Computed values

W3Ta in Pm-3n, -2% (110) biaxial strain; GGA-PBEsol; atomic volume 16.1 Å3/atom
Tl3AsSe2S in Cm; GGA-PBEsol; atomic volume 27.1 Å3/atom
Pb3Si5Ge8 in Pmm2; PET-MAD-S 1.6 (machine-learned potential); atomic volume 25.0 Å3/atom
RuOS in Pmn21, +0.8% biaxial strain in the (001) plane; GGA-PBEsol; atomic volume 12.0 Å3/atom
TiRuO3 in R3c, at 2.5 GPa; PW91; atomic volume 10.3 Å3/atom
ZnHgSTe in R3m; GGA-PBEsol; atomic volume 26.5 Å3/atom
FeBrCl in P4/nmm; SevenNet-l3i5 (machine-learned potential); atomic volume 21.9 Å3/atom
AlB2-type MoB2; MACE-MPA-0 (machine-learned potential); atomic volume 8.8 Å3/atom [measured: volume 8.36 Å³/atom (diffraction)]